bcc niobium metal, under 12 GPa pressure / r2SCAN / volume: 17 Å³ per atom [observed: Nb (Im-3m) at ambient pressure: volume 18.07 Å³/atom (diffraction)]
WRe intermetallic (space group Cmmm), (100) plane strained biaxially by +2% / r2SCAN / volume: 16 Å³ per atom
ZnAuAlO4 (zinc gold aluminum oxide) (space group R3m), under 16 GPa pressure / PET-OMat-S (machine-learned potential) / volume: 11 Å³ per atom
FeSn2 (space group Fmmm), -2% uniaxial strain along [001] / SevenNet-0 (machine-learned potential) / volume: 19 Å³ per atom [observed: unstrained FeSn2 (I4/mcm): volume 18.92 Å³/atom (295 K, diffraction)]
ZrTe2 (space group P63/mmc) / rVV10 / volume: 32 Å³ per atom
TaBiV2O10 (tantalum bismuth vanadium oxide) (space group P4) / PBEsol / volume: 13 Å³ per atom
cesium sodium yttrium chloride (Cs2NaYCl6) (space group P4/mmm), under 8 GPa pressure / r2SCAN / volume: 25 Å³ per atom [observed: Cs2NaYCl6 (Fm-3m) at ambient pressure: volume 30.97 Å³/atom (diffraction)]
RuCo2NiSi8 (space group P4/mmm), at 8 GPa / PBEsol / volume: 13 Å³ per atom
NiFe2 (space group C2/m) / MEAM (force field) (remark: doubtful: it relaxed to a cell whose proportions differ from the given one's by over 8%) / volume: 12 Å³ per atom
cubic niobium monocarbide, (001) plane strained biaxially by +0.75% / MEAM (force field) / volume: 12 Å³ per atom [observed: unstrained NbC (Fm-3m): volume 11.16 Å³/atom (diffraction)]
CSi3 (space group P-4m2) / PET-MAD-S 1.6 (machine-learned potential) / volume: 14 Å³ per atom
cesium peroxide (CsO) (space group Immm), (100) plane strained biaxially by +1% / PBEsol / volume: 26 Å³ per atom [observed: unstrained CsO (Immm): volume 26.11 Å³/atom (diffraction)]
V2TaMoO8 (vanadium tantalum molybdenum oxide) (space group Cmmm) / SevenNet-0 (machine-learned potential) / volume: 11 Å³ per atom
ScTaN2 (space group P63/mmc) / PBEsol / volume: 11 Å³ per atom
Ga2NP (space group P3m1), (0001) plane strained biaxially by -2% / PET-OMat-S (machine-learned potential) / volume: 16 Å³ per atom
CuAu-ordered CuInTe2 (space group P-4m2) / PBEsol / volume: 30 Å³ per atom [observed: CuInTe2 (I-42d): volume 29.33 Å³/atom (diffraction)]
Y2GaAlO6 (yttrium gallium aluminum oxide) (space group P-6m2) / PBE / volume: 12 Å³ per atom
iron (Fe) (space group I4/mmm), -0.8% uniaxial deformation along [100] / SevenNet-0 (machine-learned potential) / volume: 11 Å³ per atom [observed: unstrained Fe (Im-3m): volume 11.64 Å³/atom (10 K, diffraction)]
Lu2CoIn3 (space group P63/mmc), +1.2% uniaxial strain along [0001] / MACE-MPA-0 (machine-learned potential) / volume: 22 Å³ per atom
magnesium metatitanate (MgTiO3) (space group P4mm) / LDA / volume: 12 Å³ per atom [observed: MgTiO3 (R-3): volume 10.25 Å³/atom (diffraction)]
Bi4PO4I (space group C2/m) / LDA / volume: 19 Å³ per atom
t-tellurium, +2.25% uniaxial deformation along [1-100] / PBEsol / volume: 32 Å³ per atom [observed: unstrained Te (P3221): volume 33.77 Å³/atom (diffraction)]
K2AlBZrO6 (space group R3m) / SCAN / volume: 14 Å³ per atom
AgBiS2 (space group R-3m) / PBEsol / volume: 21 Å³ per atom [observed: AgBiS2 (P-3m1): volume 22.79 Å³/atom (diffraction)]
lanthanum yttrium oxide (LaYO3) (space group P3m1), -2.25% uniaxial deformation along [1-100] / PBE / volume: 15 Å³ per atom
LaH2F (space group P6/mmm) / PBE / volume: 18 Å³ per atom
La7Ni3 intermetallic (space group P6_3mc) / PBE / volume: 29 Å³ per atom [observed: volume 28.83 Å³/atom (diffraction)]
BST50 (BaSrTi2O6) (space group P4/mmm), (001) plane strained biaxially by +1.5% / LDA / volume: 12 Å³ per atom
Zn2HgSTe2 (space group P3m1) / PBE / volume: 29 Å³ per atom
L10 FeNi, under 1.5 GPa pressure / LDA / volume: 10 Å³ per atom [observed: FeNi (P4/mmm) at ambient pressure: volume 11.49 Å³/atom (diffraction)]
MoReS4 (space group Cm) / rev-vdW-DF2 / volume: 18 Å³ per atom
PbZnSSe (space group P3m1) / r2SCAN / volume: 27 Å³ per atom